Calculated properties

Compound	Space group	System	Method	Remark	Result	measured
HfSe$_4$Ta	-	sheet, -3% in-plane biaxial strain	GGA-PBE	without LO-TO splitting	highest Γ-point phonon frequency 251 1/cm	-
Sn2GeSi	Pm	-	SevenNet-0 (machine-learned potential)	-	atomic volume 28.8 Å^3/atom	-
Hf2CN	P4/mmm	-	GGA-PBE	-	DOS near E$_F$ (about ±0.2 eV) 0.219 states/eV per atom; average Fermi velocity 9.052 10⁵ m/s	-
body-centered cubic niobium metal	-	-	CHGNet 0.3.0 (machine-learned potential)	-	atomic volume 18.5 Å^3/atom	volume 18.07 Å³/atom (diffraction)
gallium bismuthide	No. 194	-	GGA-PBE	doubtful	total energy with respect to the CsCl structure type 8.27 meV/atom	-
CoIrO$_6$Sr$_3$	No. 15	-	PBE+U	-	maximum local spin moment 2.650 μB	CoIrO6Sr3 (R-3c): ordered moment 3.6 μB (for Co, 4 K, neutron powder diffraction)
PbTh	No. 221	-	r²SCAN	-	DOS near E$_F$ (about ±0.2 eV) 1.672 states/eV per atom; structural energy difference relative to the I41/amd form 83.67 meV/atom	-
GeTaCSn	P3m1	at 2 GPa	GGA-PBE	-	DOS near E$_F$ (about ±0.4 eV) 0.470 states/eV per atom	-
NiPdSn$_2$	No. 164	-	PBE+rVV10L	doubtful: it includes the strain energy of another functional's geometry	E$_f$ -0.40 eV atom⁻¹	-
AgCo$_6$Ni	No. 187	-	LAK	-	DOS near E$_F$ (about ±0.2 eV) 0.477 states/eV per atom; spin polarisation in the vicinity of the Fermi level -50.49 %; maximum local spin moment 1.991 μB	-
Co$_6$CuRuTa$_4$	No. 8	-	r²SCAN	-	DOS near E$_F$ (about ±0.4 eV) 1.022 states/eV per atom; spin polarisation in the vicinity of the Fermi level -7.90 %; maximum local spin moment 1.589 μB	-
wurtzite MgSe	P63mc	+5.4% shear strain between [0001] and [11-20]	GGA-PBEsol	-	ε$_s$ 7.3	-
scandium tantalate	No. 15	-	revPBE	doubtful: it includes the strain energy of another functional's geometry	structural energy difference relative to the P$\bar{4}$m2 form -95.25 meV/atom	-
tetragonal lead titanium oxide	No. 99	-	GGA-PBE	without LO-TO splitting	highest Γ-point phonon frequency 749 1/cm	highest zone-centre phonon 794 cm⁻¹ (tetragonal, single crystal, A1(LO3) mode, Raman)
FeMnO$_6$P$_2$	No. 8	-	GGA-PBE	-	E$_f$ -1.44 eV atom⁻¹	-
ordered LaIn$_{0.5}$Ga$_{0.5}$O$_3$	No. 146	-	GGA-PBEsol	-	mass density 6.669 g/cm3; mean nearest-neighbor separation 2.105 angstrom; a-axis length 5.646 angstrom; length of lattice vector c 15.11 angstrom; ⟨d⟩ from the La site to its 6 NNs 2.430 angstrom	-
Y2Mo2O7	Fd-3m	-	SCAN	-	calculated band gap E$_g$ 0.00 eV	-
ordered Hf$_{0.5}$Zr$_{0.5}$NBr	-	sheet	LDA	doubtful	E$_{vac}$ − E$_{CBM}$ 4.60 eV	-
Al2GeSiO7	Cm	-2.25% biaxial strain in the (001) plane, other dimensions held	HSE06@PBE	-	calculated lowest direct bandgap 5.891 eV	-
ordered SrHf$_{0.5}$Ti$_{0.5}$O$_3$	No. 25	(001) plane strained biaxially by -3%	GGA-PBEsol	-	E$_{strained}$ − E$_{unstrained}$ 23.76 meV/atom; average in-plane stress (tensile positive) -8.929 GPa	-
Sn3Si	P3m1	-2.25% uniaxial strain along [0001]	GGA-PBEsol	-	DOS near E$_F$ (about ±0.2 eV) 0.092 states/eV per atom; E$_{strained}$ − E$_{unstrained}$ 4.888 meV/atom; uniaxial stress (tension positive) -2.271 GPa	-
GaLa$_2$O$_6$Ru	No. 87	-	GGA-PBE	-	magnetic moment per atom 0.10 μB per atom	-
KO$_6$Ti$_2$Y	No. 121	-	PBE+U	-	harmonic average of the effective mass of holes over crystal directions 1.130 mₑ	-
ordered W$_{0.5}$Mo$_{0.5}$S$_{1.5}$Te$_{0.5}$	No. 156	under biaxial strain of -4.5% in the (0001) plane, other dimensions fixed	vdW-DF-cx	-	calculated lowest direct bandgap 0.904 eV	-